Computed values

Within PET-MAD-S 1.6 (machine-learned potential), trigonal Sn$_3$Ge$_8$Si (space group P3m1, no. 156) (+2.25% shear strain between [11-20] and [0001]) is found to have a lowest optical phonon frequency at Γ (imaginary shown as negative) of 32.42 cm⁻¹.
tetragonal Ag$_2$ZnSnTe$_4$ (space group I-42m, no. 121) was studied in DFT-LDA (remark: doubtful: it includes the strain energy of another functional's geometry), where its enthalpy of formation equals -0.11 eV atom⁻¹.
orthorhombic YScO$_3$ (space group Pnma, no. 62) was studied in SevenNet-l3i5 (machine-learned potential), where its enthalpy of formation equals -3.53 eV atom⁻¹.
Ba2CdSe2F2 (space group P-4m2) was studied in GLLB-SC, where its effective mass of electrons equals 0.36 m₀.
SrCaCdAsSb (space group Cmc21) (+2% uniaxial strain along [100], other dimensions held) was studied in HSE, where its calculated smallest valence-to-conduction band gap at the same k-point equals 1.183 eV, its strain energy equals 3.384 meV/atom and its uniaxial tensile stress (negative in compression) equals 1.793 GPa.
Within DD-r2SCANH, cadmium(II) sulfate (space group Pmn2$_{1}$) (in the MgSO$_{4}$ lattice) is found to have a calculated E$_{gap}$ of 7.97 eV.
Within SevenNet-l3i5 (machine-learned potential), rhombohedral Zn$_3$Mg$_2$STe$_4$ (space group R3m, no. 160) (on the lattice of Cd3Mg2STe4) is found to have a lowest optical phonon frequency at Γ (imaginary shown as negative) of -61.16 cm⁻¹.
tetragonal MnNi$_5$P (space group P4/mmm, no. 123) was studied in PBEsol+SOC, where its total magnetic moment per atom equals 0.60 μB/atom.
Within MACE-MPA-0 (machine-learned potential), rhombohedral HfNb$_3$O$_6$ (space group R-3, no. 148) is found to have a modulus of rigidity (Hill average) of 51.27 GPa, a Hill-averaged Young's modulus of 136.2 GPa, a C11 of 197.1 GPa, a C12 of 100.9 GPa, a C13 of 100.6 GPa and a C33 of 192.4 GPa.
KTaO3 (space group Pm-3m) was studied in PET-OMat-S (machine-learned potential), where its average lattice thermal conductivity at 300 K equals 10.78 W/mK and its isotropic average of the lattice thermal conductivity tensor at 300 K in the absence of isotopic disorder equals 10.84 W/mK. In the lab, it shows a thermal conductivity of 13.4 W/(m K) (300 K, 3-omega).
Within GGA-PBEsol, cubic MgCu$_4$Sn (space group F-43m, no. 216) (-2% biaxial strain in the (001) plane) (remark: without LO-TO splitting) is found to have a top zone-centre optical mode of 334 cm⁻¹.
Within HSE, Sc4PtAg3 (space group P4/mmm) is found to have a lowest optical phonon frequency at Γ (imaginary shown as negative) of 56.42 cm⁻¹.